At the PET-OMat-S (machine-learned potential) level, CaNi3Si2 (space group P6/mmm) shows an average volume per atom of 14.0 Å^3/atom.

At the PBEsol level, Sr2CoPd3Al4 (space group P-4m2) shows an average volume per atom of 19.1 Å^3/atom.

At the EAM (force field) level, PtNi (space group P2_13) shows an average volume per atom of 12.8 Å^3/atom.

According to r2SCAN, MgZn3O4 (space group Pmc21) has an average volume per atom of 11.9 Å^3/atom.

According to PBEsol, Mg2Y3Sn (space group P-3m1) ((0001)-plane biaxial strain: -2.4%) has an average volume per atom of 24.7 Å^3/atom.

According to HSE06, Ba2GaNbO6 (space group Fm-3m) has an average volume per atom of 13.0 Å^3/atom.

At the r2SCAN level, Nb3Mo2CrC2N4 (space group Cm) shows an average volume per atom of 10.3 Å^3/atom.

At the rigid-ion Morse (force field) level, Zr3TiO8 (space group P-43m) (5 GPa) shows an average volume per atom of 10.9 Å^3/atom.

At the PET-OMat-S (machine-learned potential) level, Zr2N2Te (space group Immm) shows an average volume per atom of 19.8 Å^3/atom.

At the HSE06 level, MgHgZn2TeSe3 (space group P1) shows an average volume per atom of 26.8 Å^3/atom.

At the PBEsol level, PdLi8 (space group I4/mmm) shows an average volume per atom of 17.1 Å^3/atom.

According to PBEsol, BaTiO3 (space group Amm2) has an average volume per atom of 12.7 Å^3/atom. Measurements on it find a volume of 12.87 Å³/atom (diffraction).